Calculations on YCo$_2$P$_2$ (I4/mmm, #139) with HSE12s yield a density of electronic states g(E) within roughly 0.2 eV on either side of the Fermi level of 0.235 states/eV per atom, a spin polarisation of the electronic states near the Fermi level of -8.77 % and a largest on-site spin moment of 1.272 μB.
Calculations on Ba2SiO4 (Fddd) with DFT-r2SCAN yield a unit cell dimension a of 6.718 Å, a lattice constant b of 10.59 Å, a lattice constant c of 13.75 Å, a ρ of 4.978 g/cm3 and a mean nearest-neighbour distance of 1.938 Å. In the lab, Ba2SiO4 (Pnma) shows a density of 5.48 g/cm³ (Eu2+-activated phosphor).
With rVV10, we obtain for CO2 (Pnma) (at 2 GPa) a calculated band gap of 6.4 eV.
With DFT-r2SCAN, we obtain for orthorhombic LaYO$_3$ a unit cell dimension a of 6.089 Å, a lattice constant b of 8.527 Å, a lattice constant c of 5.884 Å, a ρ of 5.997 g/cm3, a mean nearest-neighbour distance of 2.277 Å and a d$_{min}$(Y–first shell) of 2.241 Å. In experiments on it, a = 6.086, b = 8.511, c = 5.89 Å (powder, diffraction, on the paper's own axes).